Simulation summary

| Compound | Symmetry | Case | Functional | Remark | WF [eV] | measured |
|---|---|---|---|---|---|---|
| 1T-nickel ditelluride | P3̄m1 | (101̄0) facet, 10.0 Å thick layer | GGA-PBE | - | 4.7 | NiTe2 (P-3m1): work function = 4.5 eV (single crystal, (0001) face, 300 K, low-energy cutoff in two-photon photoemission) |
| NiSi2 | Fm-3m | (111) surface, 15.6 Å film | DFT-LDA | - | 4.7 | NiSi2 (Fm-3m): work function = 5.03 eV |
| tetrapalladium sulfide | P4̄2₁c | (100) facet, 10.1 Å thick layer | GGA-PBE | - | 4.7 | - |
| AgBiAsCl | R3m | 2D sheet, 4 layers thick | PBE+D3(BJ) | doubtful | 3.7 | - |
| cubic titanium monocarbide | - | (001) facet, 8.6 Å thick layer | DFT-LDA | - | 4.8 | work function = 3.8 eV ((001) face, experiment quoted from Oshima et al.) |
| Cu2Al3 | P-3m1 | (10-11) surface, 8.8 Å film | GGA-PBE | - | 4.2 | - |
| Pt₂GeSi | Pmn2₁ | (100) facet, 5.4 Å thick layer | GGA-PBEsol | - | 4.8 | - |
| MoTiC₂ | P6̄m2 | (112̄0) facet, 3.6 Å thick layer | r²SCAN | - | 4.0 | - |
| nickel monosilicide | - | (001) slab, around 8 angstroms thick, outermost silicon swapped out for germanium | GGA-PBEsol | - | 4.6 | - |
| Fe₂NiNO | I4mm | (110) facet, 5.9 Å thick layer | DFT-LDA | - | 4.6 | - |
| GeSiCSn | R3m | (11-20) surface, 9.4 Å film | GGA-PBEsol | - | 4.6 | - |
| MoReS₄ | Pmmn | 2D sheet, 4 layers thick | GGA-PBE | - | 4.3 | - |
| Y₂Sc₂InN₅ | C2/m | (100) facet, 9.4 Å thick layer | DFT-LDA | - | 3.3 | - |
| tellurium | Cmmm | (100) facet, 11.3 Å thick layer | r²SCAN | - | 4.7 | Te (phase not stated): work function = 4.95 eV (listed as electronic, not thermal, work function) |
| TiMoCo₂Si₂ | Pmc2₁ | (010) facet, 20.6 Å thick layer | GGA-PBEsol | - | 4.1 | - |
| La₃Ga | Pm3̄m | (111) facet, 8.6 Å thick layer | GGA-PBE | - | 3.0 | - |
| NbMoB₄ | P6/mmm | (112̄0) facet, 9.2 Å thick layer | GGA-PBE | - | 5.2 | - |
| LaYC₂I₂ | Cm | 2D sheet, 2 layers thick | optB88-vdW | doubtful | 4.7 | - |
| chromium mononitride | P6̄m2 | (112̄0) facet, 9.4 Å thick layer | vdW-DF-C09 | - | 4.6 | - |
| Ti₂Ga | P6₃/mmc | (101̄0) facet, 3.9 Å thick layer | vdW-DF-C09 | - | 3.8 | - |
| AgFeAs | P4/nmm | (001) facet, 18.3 Å thick layer | GGA-PBE | doubtful | 3.5 | - |
| rock-salt yttrium monobismuthide | Fm3̄m | (001) facet, 9.4 Å thick layer | GGA-PBEsol | - | 3.9 | - |
| ScRu | - | (110) film, about 9 Å thick | PBE+SOC | - | 4.0 | - |
| tetragonal tungsten silicide | I4/mmm | (110) facet, 13.7 Å thick layer | PW91 | - | 4.4 | WSi2 (I4/mmm): work function = 4.7 eV (300 K) |
| VTaC2 | P4/mmm | (110) surface, 6.5 Å film | DFT-LDA | - | 4.0 | - |
| HfTi₂N₃ | I4/mmm | (110) facet, 8.7 Å thick layer | GGA-PBE | - | 2.5 | - |
| IrPtO₄ | P4̄2₁m | (100) facet, 4.6 Å thick layer | DFT-LDA | - | 6.6 | - |
| RuAl2 | I4/mmm | (100) surface, 9.4 Å film | GGA-PBEsol | - | 4.4 | - |
| LiFeP | P4/nmm | (100) facet, 5.5 Å thick layer | rSCAN | doubtful | 4.4 | - |
| TiNb₂MoN₄ | P6̄m2 | (112̄0) facet, 4.4 Å thick layer | GGA-PBE | - | 3.6 | - |
| Ni₂In₃ | P3̄m1 | (0001) facet, 21.5 Å thick layer | GGA-PBE | - | 4.1 | - |
| VMoN₂ | P6̄m2 | (112̄0) facet, 5.7 Å thick layer | GGA-PBEsol | - | 4.2 | - |